Simulation summary

RuNiZnSn [P4mm], on the lattice of FeNiZnSn; GGA-PBE; calculated energy gap: 0.00 eV
InC [No. 225], in the unit cell of InN; PET-OMAD-S (machine-learned potential); aggregate compressional wave velocity VP: 6.304 km s⁻¹; transverse acoustic velocity vT in polycrystalline form: 3.502 km s⁻¹; elastic Debye temperature θD: 499.3 K
SnHfO4 [No. 113], -3% uniaxial deformation along [110]; r²SCAN; mean atomic volume: 12.1 Å³/atom
W3Re [No. 10], -1% (001) biaxial strain; PET-MAD-S 1.6 (machine-learned potential); E_strain: 4.186 meV per atom; average in-plane stress (tensile positive): -4.326 GPa
ordered K0.5Li0.5Ta0.5Nb0.5O3 [No. 146]; LDA; heat of formation: -2.89 eV atom⁻¹
SnSi5C6 [No. 156], at 15 gigapascals; GFN1-xTB (tight binding); mean atomic volume: 10.9 Å³/atom
PtPdSi2 [Pmn21]; LAK (remark: doubtful: it includes the strain energy of another functional's geometry); heat of formation: -0.44 eV atom⁻¹
wurtzite carborundum, -1% (0001) biaxial strain; GGA-PBE; mean atomic volume: 10.3 Å³/atom; vs lab value: unstrained SiC (P63mc): volume 10.34 Å³/atom (diffraction)
TaW3S7Se [No. 156], +1.5% (0001) biaxial strain; rev-vdW-DF2; calculated energy gap: 0.00 eV
fcc indium metal; r²SCAN; mean atomic volume: 26.4 Å³/atom; vs lab value: In (I4/mmm): volume 25.49 Å³/atom (diffraction)
ordered SrHf0.5Ti0.5O3 [No. 87], +3% (001) biaxial strain; GGA-PBEsol; cell length a: 5.768 angstrom; cell parameter along the c axis: 7.912 angstrom; density: 6.277 g/cc; avg. NN distance rNN: 2.118 angstrom; d_min(O–first shell): 1.919 angstrom; maximum first-shell bond length around oxygen: 2.096 angstrom
Y3SiF5 [No. 189]; HSE06@PBE; calculated minimum direct band gap: 1.229 eV